First-principles data

Compound & Space group & Case & Theory & Remark & Result & measured \\
\hline
MoReS$_3$Se & Pm & +3% biaxial strain in the (001) plane, other dimensions held & PBE+D3(BJ) & - & mean distance to the nearest neighbour 2.414 Å; shortest distance from S to its first shell of neighbours 2.367 Å; longest distance from S to its first shell of neighbours 2.466 Å & - \\
titanium dibromide & - & ultrathin sheet & r2SCAN+rVV10 & - & ionization potential 4.62 eV & - \\
Ba2SrO3 & P-3m1 & at 1 GPa & GGA-PBE & - & lattice constant a 3.853 Å; lattice constant c 9.474 Å; density 5.592 g/cm³; mean distance to the nearest neighbour 2.710 Å; shortest distance from O to its first shell of neighbours 2.655 Å; longest distance from O to its first shell of neighbours 2.767 Å & - \\
potassium hexachloroniobate(V) & I$\bar{4}$m2 & - & PBE+D3(BJ) & doubtful & hole mass (harmonic mean over directions) 1.615 m_e & - \\
Mg$_3$O$_2$S & P$\bar{3}$m1 & - & WC & - & hole mass (harmonic mean over directions) 0.483 m_e; shear modulus (Hill average) 78.62 GPa; Young's modulus (Hill average) 192.3 GPa; elastic constant C11 221.0 GPa; elastic constant C12 72.32 GPa & - \\
ordered GaP$_{0.2}$As$_{0.8}$ & R3m & +1% biaxial strain in the (0001) plane & PBE+D3(BJ) & - & mean electron effective mass 0.04 electron masses & - \\
ZrPtGe & F$\bar{4}$3m & - & GGA-PBEsol & - & bulk modulus 160 GPa & - \\
yttrium hexaboride & Pm$\bar{3}$m & - & r²SCAN & - & Poisson's ratio (Hill average) 0.280; longitudinal speed of sound in a polycrystal 9.014 km/s; transverse speed of sound in a polycrystal 4.983 km/s; elastic Debye temperature 773.6 K & Debye temperature 706 K (CaB6-type cubic, single crystal, calorimetric, low-temperature specific heat) \\
Si$_2$COS & Cc & -2.4% uniaxial strain along [010] & GGA-PBEsol & - & lattice constant a 9.359 Å; lattice constant b 6.027 Å; lattice constant c 5.453 Å; density 2.514 g/cm³; mean distance to the nearest neighbour 1.783 Å; shortest distance from O to its first shell of neighbours 1.642 Å & - \\
RuCuAg & I4mm & +0.5% biaxial strain in the (110) plane & GGA-PBEsol & - & strain normal to the (110) plane -0.639 % & - \\
HfSn & R$\bar{3}$m & - & MACE-MPA-0 (machine-learned potential) & - & energy relative to the P213 structure 77.00 meV/atom & - \\
Pt$_3$Hg & Pm$\bar{3}$m & +1.6% biaxial strain in the (111) plane & GGA-PBEsol & - & density of states within about 0.2 eV of the Fermi level 0.970 states/eV per atom; mean Fermi velocity 3.899 10⁵ m/s; energy relative to the unstrained cell 4.606 meV/atom; mean in-plane stress, positive in tension 3.021 GPa & - \\
ordered Zr$_{0.5}$Ti$_{0.5}$S$_2$ & P$\bar{4}$m2 & - & HSE & - & calculated smallest direct gap 1.124 eV & - \\
Al$_2$NP & R3m & +1.5% biaxial strain in the (0001) plane & revPBE & - & energy relative to the unstrained cell 4.704 meV/atom; mean in-plane stress, positive in tension 3.144 GPa & - \\
Sr$_2$CaMoO$_6$ & Fm$\bar{3}$m & - & HSE06@PBE & - & calculated smallest direct gap 3.973 eV & Sr2CaMoO6 (P21/c): optical gap 2.7 eV (at room temperature, from the onset of optical absorption) \\
ScGa2AlO6 & R3 & - & GGA-PBEsol & - & formation energy -2.64 eV per atom & - \\
α-quartz silica & - & +3.6% biaxial strain in the (0001) plane & Tersoff (force field) & - & volume 14.2 Å³ per atom & unstrained SiO2 (P3221): volume 12.54 Å³/atom (diffraction) \\
Cd4Zn2SSe5 & P3m1 & - & HSE06@PBE & - & calculated band gap 1.50 eV & - \\
zinc tin nitride & R3m & on the lattice of ZnGeN2 & PET-OMAD-S (machine-learned potential) & - & lowest optical phonon at the zone centre (negative if imaginary) 57.15 cm⁻¹ & - \\
W3Ag & P2/m & at 5 GPa & GGA-PBE & - & lattice constant a 2.684 Å; lattice constant b 4.531 Å; lattice constant c 5.388 Å; density 16.98 g/cm³; mean distance to the nearest neighbour 2.684 Å; shortest distance from W to its first shell of neighbours 2.684 Å & - \\
KPb$_2$PCl$_2$ & P$\bar{6}$m2 & - & PET-MAD-S 1.6 (machine-learned potential) & - & volume 29.0 Å³ per atom & - \\
MoSeTe & P-6m2 & +2.25% uniaxial strain along [1-100] & GW (G0W0@PBE) & - & calculated band gap 0.83 eV & - \\
beta-TaNO & - & - & LDA & - & calculated smallest direct gap 2.034 eV & smallest direct gap 2.67 eV (powder, optical) \\
lead zirconate & P4mm & +2% biaxial strain in the (001) plane & rev-vdW-DF2 & - & mean electron effective mass 0.33 electron masses & - \\